Simulation summary

Calculations on orthorhombic Zr₂Se₂S in Fddd, no. 70 with r²SCAN+rVV10 yield a volume of 21.9 Å³/atom.
Measurements on Al2Ge2O7 (C2/c) find a volume of 11.39 Å³/atom (diffraction). With r²SCAN0, we obtain for monoclinic Al₂Ge₂O₇ in C2/c, no. 15 a volume of 11.3 Å³/atom.
Calculations on cubic NiAl₂ in Fm3̄m, no. 225 with r²SCAN yield a volume of 14.9 Å³/atom.
Calculations on AlCrW2O8 in Cm with r²SCAN+U yield a volume of 10.4 Å³/atom.
In the lab, Cs2NaBiCl6 (Fm-3m) shows a volume of 31.87 Å³/atom (298 K, diffraction). Calculations on cubic caesium sodium bismuth chloride (Cs₂NaBiCl₆) in Fm3̄m, no. 225 with r²SCAN+rVV10 yield a volume of 31.2 Å³/atom.
Calculations on monoclinic Cu₂B₂Te₃Se in C2, no. 5 with r²SCAN yield a volume of 20.4 Å³/atom.
When FeB (Pnma) is measured, the volume is 8.23 Å³/atom (300 K, diffraction). Calculations on B27 iron monoboride with r²SCAN yield a volume of 8.1 Å³/atom.
With r²SCAN, we obtain for orthorhombic scandium monosilicide (ScSi) in Pnma, no. 62 a volume of 18.1 Å³/atom.
When LaZn5 (P6/mmm) is measured, the volume is 18.36 Å³/atom (296 K, diffraction). Calculations on hexagonal LaZn₅ in P6/mmm, no. 191 with r²SCAN yield a volume of 17.8 Å³/atom.
With r²SCAN+D4, we obtain for IrSb2 in P-1 a volume of 23.5 Å³/atom.
Calculations on orthorhombic DyRuB₂ in Pnma, no. 62 with r²SCAN yield a volume of 12.3 Å³/atom.
Calculations on orthorhombic thulium sesquitelluride (Tm₂Te₃) in Fddd, no. 70 with r²SCAN+rVV10 yield a volume of 33.0 Å³/atom.